Computed values

According to r²SCAN, the rubidium platinum arsenide RbPtAs in P2$_1$3, cubic has a ρ(300 K) for 8 nm × 8 nm wire from r2SCAN of 79.2 μΩ-cm.

At the HSE06 level, the yttrium zirconium molybdenum oxide Y$_2$ZrMoO$_8$ in P4/nbm, tetragonal shows an E$_{form}$ of -3.1 eV atom⁻¹.

According to r²SCAN, SrCdGe$_2$O$_6$ in C2/m, monoclinic has an average volume per atom of 14 Å3/atom.

According to r2SCAN+rVV10, the iron nickel phosphide FeNiP$_4$ in P2$_1$/c, monoclinic (treated as non-magnetic) has a mass density of 5.02 g/cm³, a cohesive energy (E$_{coh}$) of 4.41 eV atom⁻¹ and a density of states at the Fermi level of 0.145 per eV per atom.

According to PBEsol, Th2COCl2 in P-4m2 (temperature: 300) has a κ$_L$ in the highest-conductivity direction (BTE, PBEsol, 300 K) of 5.62 W m⁻¹ K⁻¹, a lowest directional lattice thermal conductivity at 300 K (PBEsol) of 1.51 W m⁻¹ K⁻¹, an anisotropy factor of κ$_{lat}$ at T = 300 K (maximum/minimum, PBEsol functional) of 3.7, a κ$_l$,avg (300 K, isotopically pure, BTE, PBEsol) of 4.28 W m⁻¹ K⁻¹, a PBEsol-BTE average phonon linewidth normalized by frequency at 300 K of 2.4 % and a MFP above which phonons contribute half of κ$_L$ at 300 K from the Boltzmann transport equation with PBEsol of 12.5 nm.

According to HSE06, AlSe (aluminum monoselenide) in P6$_3$/mmc, hexagonal has an E$_{form}$ of -0.8 eV atom⁻¹.

At the DD-r2SCANH with spin-orbit coupling level, the lithium calcium antimonide LiCaSb in Pnma, orthorhombic shows a calculated bandgap energy of 1.3 eV.

According to HSE06, Sb$_2$O$_3$ (antimony trioxide) in Pmn2$_1$, orthorhombic has a calculated direct band gap of 3.82 eV. In the lab, Sb2O3 (orthorhombic, Pccn) shows an optical gap of 3.3 eV.

At the HSE06 level, the cesium tin chloride Cs$_2$SnCl$_4$ in Aea2, orthorhombic shows a calculated bandgap energy of 3.5 eV.

According to PBEsol, from the Fermi surface, KCu4As2 in R-3m has a direction-averaged plasma frequency of 4.06 eV.

At the r²SCAN level, Ca$_4$GeSeS$_4$ in I4, tetragonal shows an average volume per atom of 23 Å3/atom.

At the GW (G₀W₀@r2SCAN) level, chalcopyrite magnesium silicon arsenide shows a calculated bandgap energy of 2.2 eV. As measured, it has an optical gap of 1.83 eV (at an unstated temperature).

At the r2SCAN+rVV10 level, the strontium nickel antimonide SrNiSb in P-6m2, hexagonal shows an average volume per atom of 25 Å3/atom.

At the r2SCAN+rVV10 level, RbAgAu2Te2 in C2/m shows a lowest optical phonon frequency of 30 cm^-1, a frequency of the highest optical mode at the Γ point (LO–TO splitting included) of 215 cm^-1 and an in-phase vibration frequency of Rb and its periodic replicas of 67 cm^-1.

According to r2SCAN+rVV10, RbGaCl$_4$ (rubidium tetrachlorogallate) in Pnma, orthorhombic has a calculated bandgap energy of 5.2 eV.

At the r2SCAN+U level, Na2NiF5 in P4/m shows a lowest Γ-point optical phonon frequency across both magnetic orders of 58 cm^-1 and a spin-phonon frequency shift Δω at Γ of 49 cm^-1.

According to r²SCAN, LiCaFeSb2 in P21/c has a magnetization M of 0.0 μ_B/atom.

At the r²SCAN level, the Y-Ni-In compound Y$_3$Ni$_4$In$_{13}$ in Pm-3n, cubic shows an average volume per atom of 21 Å3/atom.

According to r²SCAN, the Sr-Mg-Pt compound SrMg$_2$Pt$_2$ in I4/mmm, tetragonal has an electrical resistivity at 300 K of 8 μΩ-cm.

At the r²SCAN level, Rb$_2$PbF$_6$ (rubidium hexafluoroplumbate) in P31c, trigonal shows a magnetization M of 0.0 μ_B/atom.

At the Boltzmann equation in PET-MAD, on a structure that the potential relaxed and DFT didn't level, NaLuZn3S5 in R3m (temperature: 300) shows a mean lattice thermal conductivity κ$_L$ at 300 K (BTE, machine learning potential) of 5.35 W m⁻¹ K⁻¹, a directionally averaged lattice thermal conductivity κ$_L$ of the isotopically pure crystal at 300 K from the phonon BTE with an ML potential of 5.50 W m⁻¹ K⁻¹, a mean frequency-normalised phonon linewidth at 300 K from MLIP-based Boltzmann transport of 1.9 %, an off-diagonal fraction κ$_{OD}$/κ$_L$ at 300 K (phonon Boltzmann transport, MLFF) of 5 %, a τ$_{4ph}$⁻¹/τ$_{tot}$⁻¹ for heat-carrying phonons at T = 300 K (machine-learned potential, Boltzmann equation) of 7 % and a phonon mean free path at 50% cumulative lattice thermal conductivity at 300 K (BTE, machine-learning potential) of 36.7 nm.

According to r2SCAN, of the electrons alone, at long wavelengths, CaAl2Si2-type BaCd$_2$As$_2$ in P-3m1, trigonal has a refraction index of 3.440 and a Δn of 0.266.

According to HSE06, AgCu$_2$PSe$_3$S in Pmn2$_1$, orthorhombic has a calculated bandgap energy of 1.5 eV.

At the r²SCAN level, the Pt-Au-Al compound Pt$_2$Au$_3$Al$_{10}$ in Immm, orthorhombic shows a mass density of 7.80 g/cm³, an energy above the convex hull of competing phases of 2 meV atom⁻¹, a cohesive energy (E$_{coh}$) of 4.52 eV atom⁻¹ and a density of states at the Fermi level of 0.34 per eV per atom.